When 3R-copper(I) gallium oxide is calculated with PET-OMAD-S (machine-learned potential), the bulk modulus B is 162 GPa. Experimentally, it has a bulk modulus of 202 GPa (delafossite, powder).